Computed values

fluorite-type mercury(II) fluoride by r2SCAN+rVV10 => net magnetic moment μ 0.00 μB per atom
CO5Sr3 [No. 140] by HSE06 => calculated electronic band gap 6.58 eV
GeRh2 [No. 62], (013) surface plane by r2SCAN => E_surf 1.78 J m-2
AlAs5Ga4 [No. 36] by r2SCAN+rVV10 => density 5.01 g/cm^3, E_compound − E_competing phases 13 meV atom⁻¹, energy of cohesion 3.58 eV per atom
Sn2V [No. 70] by PBEsol => cell volume per atom 19.6 Å^3/atom; vs experiment: volume 20.24 Å³/atom (diffraction)
HS–Si–Si(NH)–OCH3 dimers at −0.5% strain by VASP (PBE, half hole) => ΔBE(O 1s) -0.16 eV, Si 2p CLS (left atom) 0.49 eV
Pb2Pd [No. 225], (111) surface plane by r2SCAN+rVV10 => E_surf 0.65 J m-2
GaAs, doped with 10^17.4 cm⁻³ Zn, grown at 400 °C with anion share 0.5 by HSE (33% exact exchange) defect energies in mass action => log10 of the hole concentration in cm⁻³ 17.36, log10 of the solid solubility limit in atoms/cm³ 18.82, supersaturation (μ − μ_sat) -0.384 eV
NiPt2Zn [P4/mmm], (111) surface by PBE => E_surf 1.42 J m-2
CsGe2Sr [No. 59] by PBE => cell volume per atom 35.4 Å^3/atom
RhTi2 [No. 139], (110) surface plane by PBE => E_surf 2.11 J m-2
NbRh [No. 123], (110) surface plane by r2SCAN+rVV10 => work function φ 4.47 eV